First-principles data

Task: estimate the PBEsol result for indium on the silicon site (In_Si) in orthorhombic B2Mo5Si (Fmmm, #69) (1-in-4 replacement).
Answer: ΔE_sub 3.40 eV

Q: What does WC give for orthorhombic CoMnNiPd(1 1 0) (Pmm2, #25) (8.5-Å-thick slab)?
A: The DOS within ~0.2 eV of E_F is 0.980 states/eV per atom, the spin polarization around the Fermi energy is -46.96 % and the largest local magnetic moment (spin contribution) is 3.638 μB.

Task: estimate the HSEsol result for the (10-10) surface of 2H-SiC (P63mc) (10.7 Å film, hydrogen-capped).
Answer: calculated electronic band gap 3.65 eV
In the lab, bulk SiC (2H, P63mc) shows a band gap of 3.2 eV.

Task: estimate the PET-MAD-S 1.6 (machine-learned potential) result for a sheet of SnGeSeO3 (remark: doubtful: the cell and its end members may not have kept one structure).
Answer: enthalpy of mixing from the two-dimensional end members SnGeO4 and SnGeSe4 of the same structure type 114.3 meV per atom

Q: What does MEAM (force field) give for orthorhombic Cu2Ni(1 0 0) (Immm, #71) (5.0-Å-thick slab)?
A: The surface energy γ is 1.55 J/m².

Task: estimate the WC result for rhombohedral bismuth(0001) (7.8-Å-thick slab).
Answer: DOS within ~0.2 eV of E_F 0.124 states/eV per atom

Q: What does PBE give for tetragonal Au2KNa5O2 (I4/mmm, #139)?
A: The volume is 21.2 Å³/atom.

Q: What does PET-MAD-S 1.6 (machine-learned potential) give for a neutral Ca vacancy (next to 16 Al) in Ca2CuAl7 (P4mm) (40-atom cell, from the pure elements)?
A: The formation enthalpy is 2.69 eV.

Task: estimate the LDA result for antimony on the molybdenum site (Sb_Mo) in hexagonal MoS4W (P-6m2, #187) (-1% biaxial strain in the (0001) plane, 1/4 doping) (remark: doubtful).
Answer: net spin magnetization integrated over the cell 0.013 μB and largest local magnetic moment (spin contribution) 0.004 μB

Q: What does PBE give for Mg4SiGe (R-3m)?
A: The calculated electronic band gap is 0.17 eV.

Q: What does r2SCAN+D3(BJ)-ATM give for monoclinic ClCs4GeI11Sn (Cm, #8)?
A: The volume is 42.9 Å³/atom.

Task: estimate the LDA result for a two-dimensional (2D) nanosheet of orthorhombic Ge2SSe (Pmc2_1, #26) (layer number N = 1).
Answer: calculated direct band gap 1.109 eV
Measurements on bulk Ge2SSe (alloy, Pnma) find a smallest direct gap of 1.38 eV (polarised absorption and photoreflectance).

Q: What does PBE give for Sc substituting for Ta in a sheet of TaS2 (under +4% of biaxial strain in its plane, 1 in 12)?
A: The ΔE_sub is -1.02 eV.

Task: estimate the optB88-vdW result for rhombohedral Cd2SeTe(11-20) (R3m, #160) (4.5-Å-thick slab).
Answer: ionization potential (IP) 5.66 eV

Q: What does PBEsol give for hexagonal Fe3Re(0001) (P6_3/mmc, #194) (4.0-Å-thick slab)?
A: The total magnetic moment per atom is 0.60 μB per atom.

Q: What does SevenNet-0 (machine-learned potential) give for rhombohedral Al2CS (R3m, #160)?
A: The formation energy is -0.48 eV per atom.